LDA predicts that rhombohedral Ga7Te10 in R32, #155 (remark: doubtful: it includes the strain energy of another functional's geometry) has an E_form of -0.3 eV per atom. In experiments on Ga7Te10 (R32), the formation enthalpy is -958 kJ/mol (relying on a tabulated enthalpy of Ga₂Te₃, at 298 K, by the electromotive force method).
PBEsol gives Ti3N4 in Pnma a bulk modulus of 236 GPa. When Ti3N4 (I-43d) is measured, the bulk modulus is 290 GPa (X-ray P-V equation of state in a diamond anvil cell).
r2SCAN predicts that Hf on the Nb site (HfNb) (12-fold site) in tetragonal Nb5Se4 in I4/m, #87 (substituted fraction x = 1/15) has an a-axis length of 9.974 Å, a unit-cell edge length c of 3.449 Å, a ⟨d_NN⟩ (dopant site, 12-fold coordination) of 2.901 Å and a relative variation of the volume per atom of 0.623 %.
PBEsol predicts that the (110) surface of Sc4PtIn3 in P4/mmm (9.1 Å film) has a theoretical VBM–CBM gap of 0.0 eV.
SevenNet-l3i5 (machine-learned potential) predicts that a neutral missing Ru atom (VRu) in trigonal RuMo2NbN4 in P3m1, #156 (vs. pure elements, 32 atoms/cell) has a ΔE_f of -1.1 eV.
HSE06+D3 predicts that a 2D sheet of rhombohedral GaGeSe in R-3m, #166 (2L) has an average nearest-neighbor distance of 2.442 Å, a thickness between the outermost atoms of 19.31 Å and an average spacing between neighboring layers of 11.38 Å.
optB88-vdW gives hexagonal AuNi4La in P-6m2, #187 a mean density of states in a window of roughly ±0.4 eV centred on E_F of 1.067 states/eV per atom, a spin polarisation in the vicinity of the Fermi level of -15.45 % and a maximum atom-resolved spin moment of 0.159 μB.
MS0 predicts that Hf on the Zr site (HfZr) (13-fold site) in hexagonal Sn2CoZr6 in P-62m, #189 (substituted fraction x = 1/18) (remark: doubtful: it includes the strain energy of another functional's geometry) has an energy of substitution of 0.3 eV.
HSE06 predicts that YBiC3N6 in R3c has a volume of 17 Å³ per atom.
PBEsol predicts that tetragonal InV2 in I4/mmm, #139 has a θ_D^el of 454.3 K.
PBEsol predicts that tetragonal SnHgCs2Te4 in I-42m, #121 has a volume of 38 Å³ per atom.
r2SCAN predicts that a neutral Ba vacancy (next to 6 Se) in Ba3Se2Po in P-3m1 (24-atom cell) has a theoretical maximum gap around the Fermi energy of 2.152 eV and a theoretical HOMO-LUMO energy gap ΔE_HL of 0.000 eV.
HSE03 gives a neutral Ba vacancy in Ba2AuInO4 in P4/mmm (32-atom cell) a theoretical maximum gap around the Fermi energy of 2.453 eV, a theoretical HOMO-LUMO energy gap ΔE_HL of 0.000 eV, a M_tot per cell of 2 μB and a maximum atom-resolved spin moment of 0.164 μB.
HSE06 predicts that the (100) surface of NbPtPd4 in Cmmm (5.9 Å film) has a theoretical VBM–CBM gap of 0.0 eV.
r²SCAN+D4 predicts that the monoclinic Al3Ga2InP6(100) surface in C2, #5 (thickness t = 11.7 Å) has a theoretical minimum vertical band gap of 1.569 eV.
HSE06 predicts that neutral antisite S on the Mn sublattice (SMn) (6-fold site) in rhombohedral Mn3Y3S8 in R-3m, #166 (vs. pure elements, 28 atoms/cell) (remark: not the ground state; doubtful: it includes the strain energy of another functional's geometry) has a ΔE_f of 4.4 eV.
r2SCAN gives Ba on the Y site (BaY) in hexagonal yttrium(III) oxide in P-3m1, #164 (substituted fraction x = 1/18) an a-axis length of 3.694 Å, a unit-cell edge length c of 5.880 Å, a ⟨d_NN⟩ (dopant site, 7-fold coordination) of 2.631 Å and a relative variation of the volume per atom of 2.667 %.
HSE06 predicts that neutral antisite Hf on the vanadium sublattice (Hf_V) in monoclinic V8TiHfSi6 in C2, #5 (vs. pure elements, 32 atoms/cell) (remark: doubtful: it includes the strain energy of another functional's geometry) has a ΔE_f of 0.2 eV.
LDA gives the (11-20) surface of Ti2Mo3 in R-3m (13.2 Å film) (remark: doubtful: it includes the strain energy of another functional's geometry) a specific surface energy of 2.8 J/m^2.
PET-OMAD-S (machine-learned potential) predicts that the hexagonal AlPtMg2(0001) surface in P63/mmc, #194 (thickness t = 12.9 Å) has a specific surface energy of 0.9 J/m^2.
r2SCAN gives a neutral missing La atom (VLa) in monoclinic lanthanum indium oxide (LaInO3) in P21/m, #11 (30-atom host supercell) an average outward displacement of the defect's nearest neighbors of 0.345 Å and a largest atomic shift in the host crystal of 0.728 Å.
r2SCAN predicts that Ta on the vanadium site (Ta_V) in tetragonal Pt9V2Ti in P4/mmm, #123 (substituted fraction x = 1/8) has an a-axis length of 3.915 Å, a unit-cell edge length c of 11.75 Å, a ⟨d_NN⟩ (dopant site, 12-fold coordination) of 2.770 Å and a relative variation of the volume per atom of 0.565 %.
r2SCAN predicts that tetragonal Y2La2Ge2O in I4/mmm, #139 has a mean density of states in a window of roughly ±0.4 eV centred on E_F of 0.734 states/eV per atom.
HISS predicts that the orthorhombic TaTlSe3(001) surface in Pnma, #62 (thickness t = 22.1 Å) has an ionisation energy of 5.8 eV.
HSE06 predicts that the tetragonal Cu2SrAs2(100) surface in P4/nmm, #129 (thickness t = 10.6 Å) has a theoretical VBM–CBM gap of 0.0 eV. In experiments on bulk Cu2SrAs2 (I4/mmm), the band gap is 0 eV (a metal, no gap).
MGGAC gives YbRu2Ge2 in I4/mmm a mean density of states in a window of roughly ±0.4 eV centred on E_F of 0.503 states/eV per atom.
r2SCAN gives rhombohedral MnPbMg2O6 in R3, #146 an electron effective mass of 0.88 m_e.
PBEsol predicts that monoclinic SnZnKCs in P21/m, #11 has an a-axis length of 6.496 Å, a lattice constant b of 6.398 Å and a unit-cell edge length c of 7.688 Å.
LDA predicts that S substituting for O (site 1 of 4) in Ba2Ta5O9 in P4/mmm (1 in 18) (remark: doubtful: it includes the strain energy of another functional's geometry) has an energy of substitution of 6.0 eV.
PBEsol predicts that P substituting for O (site 4 of 4) in LiInW2O8 in C2/c (1 in 32) has a M_tot per cell of 1 μB and a maximum atom-resolved spin moment of 0.384 μB.
PBEsol predicts that monoclinic Ca4BaTe2Se3 in Cm, #8 has a m_h* (harmonic average over directions) of 0.388 m_e, a maximum phonon frequency at Γ (simulation cell) of 218.2 1/cm and an alloy formation enthalpy from the C2/m parent compounds BaCa4Te5 and BaCa4Se5 of 20.42 meV per atom.
HSE06 gives cubic W3Ta5 in Im-3m, #229 a theoretical VBM–CBM gap of 0.0 eV.